[PET-OMat-S (machine-learned potential)] In2B2AlP5 [R3m, rhombohedral]: volume = 19.0 Å³ per atom
[PBE+D3(BJ)] CaS3 [Pmm2]: volume = 20.8 Å³ per atom
[DFT-PBE] MnBr2, sheet, at the lattice parameters of FeBr2: electron affinity = 4.49 eV
[DFT-PBE] GeSSe [P3m1], +1% uniaxial strain along [1-100]: calculated band gap = 0.00 eV
[PET-MAD-S 1.6 (machine-learned potential)] CuInS2 [P3m1, trigonal], at the lattice parameters of CuInSe2 (remark: without LO-TO splitting): highest zone-center phonon = 315 cm⁻¹; vs experiment: unstrained CuInS2 (I-42d): highest zone-centre phonon 328 cm⁻¹ (infrared spectroscopy)
[DFT-PBE] Pb2AlTaO6 [P4/mmm, tetragonal]: lattice constant a = 3.986 Å, lattice constant c = 7.907 Å, density = 9.492 g/cm³, mean distance to the nearest neighbour = 2.107 Å, shortest distance from Pb to its first shell of neighbours = 2.625 Å, longest distance from Pb to its first shell of neighbours = 3.002 Å
[DFT-HSE06] Ba2TiSnO6 [P4/mmm], +2% uniaxial strain along [001]: calculated band gap = 3.81 eV
[DFT-PBEsol] NaMgF3 [Pnma]: volume = 11.2 Å³ per atom; vs experiment: volume 11.20 Å³/atom (175 K, diffraction)
[DFT (LDA)] diamond-cubic Ge [Fd-3m]: bulk modulus = 70 GPa; vs experiment: bulk modulus 77 GPa (diamond cubic)
[DFT-PBE] MgFe2O4 [Fd-3m, cubic] (remark: not the ground state): magnetic moment = 1.40 μB per atom; vs experiment: saturation moment per atom 0.157 μB (spinel, extrapolated to 0 K)
[DFT (LDA)] high quartz (SiO2): calculated band gap = 5.24 eV; vs experiment: SiO2 (quartz, P3121): band gap 9.0 eV (approximate)
[DFT-PBEsol] InSc3O6 [Cm, monoclinic], ε_biax = +3.6% in the (010) plane: volume = 12.9 Å³ per atom
[PET-OMat-S (machine-learned potential)] Pt2Pd2GeSi3 [Pm] (remark: without LO-TO splitting): highest zone-center phonon = 375 cm⁻¹
[HSE06@PBE] ordered KTa0.5Nb0.5O3 [Pmm2, orthorhombic]: calculated smallest direct gap = 3.977 eV
[rev-vdW-DF2] ordered W0.25Mo0.75S0.5Te1.5 [Imm2, orthorhombic]: lattice constant a = 3.436 Å, lattice constant b = 27.69 Å, lattice constant c = 5.953 Å, density = 7.631 g/cm³, mean distance to the nearest neighbour = 2.623 Å, shortest distance from S to its first shell of neighbours = 2.427 Å
[DFT-PBE] alpha-ZnAl2S4, uniaxial strain ∥ [110]: +1.6%: density = 3.177 g/cm³, mean distance to the nearest neighbour = 2.377 Å, shortest distance from Al to its first shell of neighbours = 2.419 Å, longest distance from Al to its first shell of neighbours = 2.445 Å, mean transverse strain = -0.421 %; vs experiment: unstrained ZnAl2S4 (spinel, Fd-3m): density 3.3 g/cm³ (experimental density)
[DFT-PBEsol] Chevrel-phase NaMo6Se8, ε_biax = -2.4% in the (0001) plane: volume = 19.6 Å³ per atom; vs experiment: unstrained NaMo6Se8 (R-3): volume 20.66 Å³/atom (300 K, diffraction)
[vdW-DF-cx] IrRh [P4/mmm, tetragonal], ε_biax = -2.25% in the (001) plane: volume = 13.5 Å³ per atom
[PBE+D3(BJ)] W2MoReS8 [Pmm2]: formation energy = -0.82 eV per atom
[SevenNet-l3i5 (machine-learned potential)] Pb2ZrSnO6 [Cm, monoclinic]: bulk modulus = 110 GPa
[DFT-PBEsol] Ca2ZnN2 [I4/mmm, tetragonal], ε_biax = +0.8% in the (001) plane: lowest optical phonon at the zone centre (negative if imaginary) = 158.6 cm⁻¹
[HSE06@PBE] ordered Sn0.25Ge0.75Se, sheet, both in-plane lattice constants changed by -0.8%: calculated band gap = 1.33 eV
[DFT-PBEsol] Au2CuSn3 [P-3m1, trigonal]: density of states within about 0.4 eV of the Fermi level = 0.344 states/eV per atom
[DFT-PBEsol] ordered Sc0.5In0.5Co3N [P4/mmm, tetragonal], ε_biax = -2% in the (001) plane: lattice constant a = 3.709 Å, lattice constant c = 7.706 Å, density = 8.482 g/cm³, mean distance to the nearest neighbour = 2.022 Å, shortest distance from Co to its first shell of neighbours = 1.854 Å, longest distance from Co to its first shell of neighbours = 1.944 Å
[GFN1-xTB (tight binding)] IrCo3Si4 [R3, rhombohedral] (remark: without LO-TO splitting): highest zone-center phonon = 388 cm⁻¹
[DFT-PBEsol] Bi2P2S3 [R-3m, rhombohedral]: formation energy = 0.03 eV per atom
[DFT-PBE] Al2Mo [P4/mmm, tetragonal]: density = 4.324 g/cm³, mean distance to the nearest neighbour = 2.668 Å, lattice constant a = 4.569 Å, lattice constant c = 2.758 Å, mean distance from the Mo site to its 10 nearest neighbours = 2.686 Å
[PBE+U] pseudobrookite Fe2TiO5: largest spin moment on one atom = 4.144 μB
[DFT-PBEsol] TiVSi4 [Amm2, orthorhombic], ε_biax = +2.4% in the (010) plane (remark: doubtful): energy relative to the unstrained cell = 12.07 meV/atom
[r2SCAN+rVV10] zinc-blende InSb [F-43m], +1% uniaxial strain along [111]: energy relative to the unstrained cell = 0.774 meV/atom, uniaxial stress, positive in tension = 0.704 GPa
[DFT-PBE] LiFeP2O7 [P21, monoclinic] (remark: not the ground state; doubtful): hole mass (harmonic mean over directions) = 1.948 m_e
[DFT-PBE] HfWSe5 [I4mm, tetragonal]: formation energy = -0.24 eV per atom